Computed values

Calculations on the (10-10) surface of MgZnSe2 in P63mc (10.6 Å film) with PBEsol yield an ionisation energy of 6.09 eV.
With PBE, we obtain for a Mg<sub>3</sub>F<sub>2</sub>Br<sub>4</sub>(100) slab in I4/mmm (d<sub>slab</sub> = 3.9 Å) an ionisation energy of 6.76 eV.
With r2SCAN, we obtain for a GaAl<sub>2</sub>In<sub>3</sub>P<sub>3</sub>As<sub>3</sub>(010) slab in Cm (d<sub>slab</sub> = 12.3 Å) an ionisation energy of 5.46 eV.
Calculations on the (100) surface of HfTiO4 in I-4m2 (3.9 Å film) with r2SCAN yield an ionisation energy of 7.54 eV.
With r2SCAN, we obtain for a B4 zinc monoxide(10-10) slab (d<sub>slab</sub> = 5.6 Å) an ionisation energy of 5.95 eV. In the lab, the (10-10) surface of ZnO (P63mc) shows an ionisation energy of 7.82 eV ((10-10) face).
Calculations on a 2D slab of MoSSe in Pm (2L) with PBE+D3(BJ) (remark: doubtful) yield an ionisation energy of 5.24 eV.
Calculations on a dirubidium oxide(10-11) slab in R-3m (d<sub>slab</sub> = 18.2 Å) with PBE yield an ionisation energy of 1.75 eV.
With HSE06, we obtain for a 2D slab of platinum disulphide in P-3m1 (4L) an ionisation energy of 5.72 eV.
Calculations on an ordered Si<sub>0.5</sub>Ge<sub>0.5</sub>(100) slab in Pmma (d<sub>slab</sub> = 11.9 Å, hydrogen termination) with HSE06@PBE yield an ionisation energy of 4.84 eV.
Calculations on a w-boron nitride(10-10) slab (d<sub>slab</sub> = 8.8 Å) with PBE0@PBE yield an ionisation energy of 7.57 eV.
Calculations on a monoclinic nickel tungsten oxide(001) slab (d<sub>slab</sub> = 7.3 Å) with PBEsol (remark: not the ground state) yield an ionisation energy of 6.26 eV.
Calculations on an ordered Rb<sub>0.5</sub>K<sub>0.5</sub>Cl(11-20) slab in R-3m (d<sub>slab</sub> = 11.3 Å) with PBE+D3(BJ) yield an ionisation energy of 5.70 eV.
With r2SCAN, we obtain for an alpha-quartz silicon(IV) oxide(0001) slab (d<sub>slab</sub> = 10.9 Å) an ionisation energy of 8.73 eV. Experiment gives SiO2 (amorphous) an ionisation energy of 9.4 eV.
Calculations on an orthorhombic LISe(010) slab (d<sub>slab</sub> = 8.6 Å) with r²SCAN+rVV10 yield an ionisation energy of 6.31 eV.
With HSE06@PBE, we obtain for a bismuth antimonide(11-20) slab in R3m (d<sub>slab</sub> = 4.5 Å) (remark: doubtful: the step to a band edge, which was taken from another method's bands, may not hold here) an ionisation energy of 4.36 eV.
With HSE06@PBE, we obtain for a SnNaP(11-20) slab in P6<sub>3</sub>mc (d<sub>slab</sub> = 3.8 Å) an ionisation energy of 4.13 eV.
With PBE, we obtain for the (100) surface of In4AlP5 in I-4 (18.5 Å film) an ionisation energy of 4.40 eV.
With PBE+D3(BJ), we obtain for a 2D slab of InLiBr<sub>2</sub>I<sub>2</sub> in P2/m (layer count 1) an ionisation energy of 6.68 eV.
Calculations on a sheet of InGaSe2 in P63mc (3 layers) with optB88-vdW (remark: doubtful) yield an ionisation energy of 5.36 eV.
With PBEsol, we obtain for a Ca<sub>4</sub>CTeI<sub>2</sub>(010) slab in C2/m (d<sub>slab</sub> = 8.3 Å) an ionisation energy of 2.85 eV.
With LDA, we obtain for a wurtzite indium monoantimonide(11-20) slab (d<sub>slab</sub> = 4.5 Å) an ionisation energy of 5.18 eV. As measured, InSb (F-43m) has an ionisation energy of 4.77 eV.
Calculations on the (010) surface of In2AlP2Sb in Imm2 (4.3 Å film) with LDA yield an ionisation energy of 4.71 eV.
Calculations on a SnHfSr<sub>2</sub>O<sub>6</sub>(100) slab in I4/m (d<sub>slab</sub> = 5.8 Å) with PBEsol yield an ionisation energy of 5.09 eV.
With SCAN, we obtain for the (110) surface of chalcopyrite ZnSnAs2 in I-42d (8.3 Å film) an ionisation energy of 5.06 eV.